Computed values

We ran LDA on the (111) surface of AuCu3-type YSn3 (film thickness 13.4 Å) and found that its computed band-gap energy is 0.00 eV. We ran LDA on the (001) surface of W2MoSi6 (Fmmm, no. 69) (film thickness 6.8 Å) and found that its computed band-gap energy is 0.00 eV. When a (001)-oriented slab of Ni2GeSi (about 12 Å thick, orientation given in the ordered crystal's axes, with hafnium in place of the outermost germanium) is calculated with WC, the computed band-gap energy is 0.00 eV. When a (001)-oriented slab of Ag (ca. 12 Å thick, outermost silver exchanged for gold) is calculated with r2SCAN, the computed band-gap energy is 0.00 eV. We ran PBEsol on a (001) film of Co2Ni2Cu (about 12 Å thick (on the ordered crystal's own axes), with Pt for the outermost Co) and found that its computed band-gap energy is 0.00 eV. In the lab, bulk AlPt (P213) shows a band gap of 0 eV (a metal, no gap). When the (001) surface of B20 AlPt (P213) (4.9 Å film) is calculated with r2SCAN, the computed band-gap energy is 0.00 eV. We ran PBE0@PBE on the (010) surface of Al3BP4 (Cm, no. 8) (film thickness 9.3 Å) and found that its computed band-gap energy is 2.88 eV. We ran HSE06 on a 2D form of Sn2S3Se and found that its computed band-gap energy is 1.88 eV. When AlB5O (C2/m, no. 12) is calculated with PBEsol, the computed band-gap energy is 0.60 eV. As measured, bulk PdSe2 (Pbca) has a band gap of 0.4 eV (powder, resistivity). When the (001) surface of pyrite-type PdSe2 (film thickness 15.8 Å) is calculated with PBEsol, the computed band-gap energy is 0.00 eV. Experiment gives bulk SiO2 (hexagonal, P3121) a band gap of 8.9 eV (direct). We ran PBE on the (001) surface of α-cristobalite SiO2 (film thickness 7.1 Å) and found that its computed band-gap energy is 3.52 eV. When GaAl3B2As5P (Cm, no. 8) is calculated with WC, the computed band-gap energy is 0.19 eV.